EuCrAmZrO6 (F-43m) was studied in r²SCAN+U, where its volume per atom equals 12.7 Å³ per atom.
Within r2SCAN, Y₈PtSe₄S₃ (#166) is found to have a volume per atom of 23.2 Å³ per atom.
In the lab, Ba2Ce(CO3)3F (P21/m) shows a volume of 13.55 Å³/atom (diffraction). Within r²SCAN+U, kukharenkoite-(Ce) (Ba₂Ce(CO₃)₃F) is found to have a volume per atom of 13.5 Å³ per atom.
TbYGeBr₂ (#156) was studied in r²SCAN+rVV10, where its volume per atom equals 28.8 Å³ per atom.
Yb₂CoRuO₆ (#2) was studied in r²SCAN+U, where its volume per atom equals 11.5 Å³ per atom.
Within r2SCAN, NiPd₂Cu (#225) is found to have a volume per atom of 13.1 Å³ per atom.
Within r²SCAN+U, Cs2NaMo3F12 (R-3m) is found to have a volume per atom of 18.3 Å³ per atom.
Within r2SCAN, TiMnSi₂ (#55) is found to have a volume per atom of 13.2 Å³ per atom.
Within r²SCAN+rVV10, Pb₄Te₂SeS (#10) is found to have a volume per atom of 30.7 Å³ per atom.
Within r2SCAN, SrGaTeO6 (P-31c) is found to have a volume per atom of 13.9 Å³ per atom.
Within r²SCAN+rVV10, HNO₃ (#14) is found to have a volume per atom of 10.1 Å³ per atom.
Zr₂FeCo₃ (#194) was studied in r2SCAN, where its volume per atom equals 14.2 Å³ per atom.
Within r2SCAN, La₆Au₂S (#14) is found to have a volume per atom of 32.5 Å³ per atom.
Within r2SCAN, CaLaCuSn (#216) is found to have a volume per atom of 27.0 Å³ per atom.
Within r²SCAN+U, CaMoF₆ (#12) is found to have a volume per atom of 17.8 Å³ per atom.
Within r2SCAN, Ba₂LaPd (#129) is found to have a volume per atom of 46.5 Å³ per atom.
Experimentally, HfSn (P213) has a volume of 21.88 Å³/atom (diffraction). Within r2SCAN, HfSn (#198) is found to have a volume per atom of 22.5 Å³ per atom.
Within r²SCAN+rVV10, BaThI₆ (#9) is found to have a volume per atom of 48.1 Å³ per atom.
Th₂Au₃Ga (#25) was studied in r2SCAN, where its volume per atom equals 22.7 Å³ per atom.
AmTl₉Po₆ (#87) was studied in r²SCAN+rVV10, where its volume per atom equals 33.9 Å³ per atom.
Within r²SCAN+U, BaMg₃₀CrO₃₂ (#123) is found to have a volume per atom of 9.8 Å³ per atom.
Li₂YPuO₆ (#148) was studied in r2SCAN, where its volume per atom equals 12.4 Å³ per atom.
When Ag5GeO4 (P21/c) is measured, the volume is 14.56 Å³/atom (diffraction). Within r2SCAN, Ag₅GeO₄ (#14) is found to have a volume per atom of 14.6 Å³ per atom.
ordered Ba₀.₅Sr₀.₅Br₂ (#166) was studied in r²SCAN+rVV10, where its volume per atom equals 35.3 Å³ per atom.